Ca2Zn3O5 [Immm, no. 71], at 4 GPa
functional: DFT (PBE)
atomic volume: 11.9 Å³ per atom

layered LiTiO2
functional: DFT (PBEsol)
volumetric mass density: 4.077 g/cm3
average nearest-neighbor distance: 2.054 Å
length of lattice vector a: 2.876 Å
cell parameter along the c axis: 14.81 Å
average distance from the Ti site to its 6 nearest neighbors: 2.038 Å
expt.: LiTiO2 (Fm-3m): density 3.8 g/cm³ (powder, cubic, disordered Li and Ti)

Hf4ZrC5 [R-3m], -2.25% biaxial strain in the (0001) plane, other dimensions held
functional: DFT (PBEsol)
average nearest-neighbor distance: 2.272 Å
smallest first-neighbour distance of hafnium: 2.268 Å
longest Hf–neighbour distance in the first coordination sphere: 2.272 Å

Co2Ni2GeSi3 [Pm, no. 6]
functional: DFT (PBE)
length of lattice vector a: 5.256 Å
unit-cell edge length b: 3.213 Å
cell parameter along the c axis: 5.846 Å
volumetric mass density: 6.596 g/cm3
average nearest-neighbor distance: 2.288 Å
β angle of the conventional unit cell: 90.06 deg

CuIn [Imma, no. 74]
functional: optB88-vdW
remark: doubtful: it includes the strain energy of another functional's geometry
formation energy from the elements: 0.13 eV atom⁻¹

ordered Ga0.25Al0.75N [P-43m, no. 215], (001) in-plane biaxial strain of +0.8%
functional: HSE06@PBE
calculated band-gap energy: 4.58 eV
expt.: Ga0.25Al0.75N (alloy, P63mc): band gap 5.2 eV (film, doped, 295 K, photoluminescence)

Ti2NbVSi8 [C222, no. 21]
functional: r2SCAN meta-GGA
length of lattice vector a: 8.199 Å
unit-cell edge length b: 8.500 Å
cell parameter along the c axis: 4.735 Å
volumetric mass density: 4.673 g/cm3
average nearest-neighbor distance: 2.505 Å

EuGe2-type barium disilicide, (0001) in-plane biaxial strain of -1.5%
functional: revPBE
minimum optical phonon frequency ω_min at the Γ point (imaginary modes negative): 131.1 cm⁻¹